According to r2SCAN, RhInSr3O6 (R-3c, No. 167) has a volume of 13.9 Å3/atom. According to r2SCAN, VBa2NaO5 (P21/m, No. 11) has a volume of 16.6 Å3/atom. At the r2SCAN level, ScCu2Si2 (I4/mmm) shows a volume of 14.5 Å3/atom. According to r²SCAN+rVV10, Cs2Sn2O3 (I-4m2) has a volume of 25.7 Å3/atom. When Cs2Sn2O3 (Pnma) is measured, the volume is 26.63 Å³/atom (diffraction). At the r2SCAN level, NpSiTe (P21/m, No. 11) shows a volume of 25.7 Å3/atom. At the r²SCAN+rVV10 level, ThTe2 (P-62m) shows a volume of 31.3 Å3/atom. According to r2SCAN, Ac2BiTe (I41/amd) has a volume of 39.4 Å3/atom. According to r2SCAN, Ga2IrLaGe (I4mm, No. 107) has a volume of 20.1 Å3/atom. At the r²SCAN+rVV10 level, YNa3Cl6 (Fddd, No. 70) shows a volume of 25.8 Å3/atom. In the lab, YNa3Cl6 (P21/c) shows a volume of 25.23 Å³/atom (293 K, diffraction). At the r2SCAN level, RhScSr3O6 (R-3c, No. 167) shows a volume of 13.6 Å3/atom. At the r²SCAN+rVV10 level, Mo3GaB3 (Cmcm) shows a volume of 10.8 Å3/atom. According to r2SCAN, Zr2CsTe3 (P-6m2, No. 187) has a volume of 31.4 Å3/atom. At the r²SCAN+rVV10 level, NiAs-type VS (spin-restricted) shows a volume of 13.1 Å3/atom. Experimentally, VS (P63/mmc) has a volume of 14.21 Å³/atom (diffraction). According to r²SCAN+rVV10, Li4SnSe4 (Pnma) has a volume of 22.6 Å3/atom. When it is measured, the volume is 22.50 Å³/atom (173 K, diffraction). According to PBE, IrLi (P-6m2, No. 187) has a volume of 13.5 Å3/atom. Experiment gives it a volume of 13.36 Å³/atom (diffraction). At the r2SCAN level, gamma-CuI (F-43m, No. 216) shows a volume of 27.3 Å3/atom. In the lab, it shows a volume of 27.74 Å³/atom (diffraction).